Simulation summary

| crystal | symmetry | case | theory | remark | result | expt. |
|---|---|---|---|---|---|---|
| Au₈Cu₂Pd₅Zr₅(0 1 0) slab | P2/c | - | r2SCAN | on (010), next to Cu and Zr | activation barrier E_a for H₂(ads) dissociation calculated with the r2SCAN functional 0.26 eV; E_TS(H₂ dissociation, r²SCAN) -0.11 eV | - |
| NaMo2O5 | C2/m | - | r2SCAN | - | bulk modulus K 125 GPa | - |
| FeLi₃N₂ | Ibam | - | HSE06 | - | computed E_g (direct) 3.40 eV | - |
| Ga₂Sr₃O₆ | I4/mmm | - | r2SCAN | - | formation energy from the elements -2.65 eV per atom | - |
| reidite (ZrSiO4) | I41/a | - | r2SCAN | - | magnetic moment 0.00 μB per atom | - |
| Y2ScPtC | Cmcm | - | r2SCAN | - | formation energy from the elements -0.79 eV per atom | - |
| MoTiN₂ | P6₃/mmc | - | r2SCAN | - | density 7.33 g/cm3; cohesive energy 6.01 eV per atom; DOS at E_F 0.689 per eV per atom | - |
| LuAlO3 | R3c | - | r2SCAN | - | shear modulus 111 GPa; E-modulus 272 GPa | - |
| Ca₃Li₄Si₂N₆ | C2/m | - | r2SCAN | - | density 2.86 g/cm3; energy relative to the most stable decomposition products 8 meV atom⁻¹; cohesive energy 4.53 eV per atom | - |
| ScKO₂ | R3̄m | - | r2SCAN | - | atomic volume 13.7 A^3/atom | - |
| LaReO₇C(2 0 1̄) slab | P2₁ | - | r²SCAN+rVV10 | - | surface formation energy 0.51 J/m^2 | - |
| Be | P6₃/mmc | - | r²SCAN+rVV10 | - | atomic volume 7.9 A^3/atom | - |
| SnNi₂Br₆ | P3̄1c | - | r²SCAN+rVV10 | - | bulk modulus K 22 GPa | - |
| AgAcO₂ | R3̄m | - | r2SCAN | - | formation energy from the elements -2.32 eV per atom | - |
| Al₆Ba₄O₁₃ | I4̄3m | - | r2SCAN | - | atomic volume 17.6 A^3/atom | - |
| FeReVSi(1 1 1) slab | F4̄3m | non-spin-polarized | r2SCAN | - | surface formation energy 3.32 J/m^2 | - |
| CsGeBr₃ | P2₁2₁2₁ | - | HSE06+D3 | - | formation energy from the elements -1.21 eV per atom | - |
| NbGdO₄ | C2/c | - | r2SCAN | - | bulk modulus K 143 GPa | bulk modulus = 164 GPa (powder, high-pressure X-ray diffraction) |
| alpha-V₂Cu₃O₈ | - | - | r²SCAN+U | - | shear modulus 34 GPa; E-modulus 90 GPa | - |
| wolframite-type MoMnO₄(0 1 0) slab | - | - | r²SCAN+U | - | ionization potential (IP) 6.06 eV | - |
| Al₃O₇P | P2₁/c | - | r2SCAN | - | magnetic moment 0.00 μB per atom | - |
| Pd₃Ta(101̄0) slab | P6₃/mmc | - | r2SCAN | - | surface formation energy 1.82 J/m^2 | - |
| AlGaZrSi | I4̄m2 | - | r2SCAN | - | computed energy gap 0.00 eV | - |
| RbKSnO3 | C2/c | - | the study of doping limits (r²SCAN, against HSE06's band edges) | - | CBM energy minus n-type Fermi-level pinning energy -0.27 eV; p-type doping limit relative to the valence band maximum 0.65 eV | - |
| HfCu₂I₆(1 2 0) slab | P1 | - | r²SCAN+D4 | - | surface formation energy 0.20 J/m^2 | - |
| As₂S₉(0001) slab | R32 | - | r2SCAN | - | ionization potential (IP) 6.26 eV | - |
| Nd₆La₁₃O₂₈ | R3m | - | r2SCAN | 4f moments left out | maximum magnetic moment on an individual atom 0.25 Bohr magnetons | - |
| ScKSe₂ | C2/c | - | HSE06 | - | computed E_g (direct) 3.12 eV; computed energy gap including spin-orbit interaction 3.07 eV; density 3.11 g/cm3; energy relative to the most stable decomposition products 146 meV atom⁻¹ | - |
| hcp Ag | - | - | r²SCAN+rVV10 | - | formation energy from the elements 0.01 eV per atom | - |
| Na3ErI6 | C2 | - | r²SCAN+rVV10 | - | shear modulus 8 GPa; E-modulus 21 GPa | - |
| Sc₃SbS₆ | C2/m | - | r²SCAN+rVV10 | - | computed energy gap 1.65 eV | - |
| GaMn₄Cu₇SrGe₃Se₁₆ | P1 | - | HSE06 | - | maximum magnetic moment on an individual atom 4.42 Bohr magnetons; spontaneous magnetization 0.00 T | - |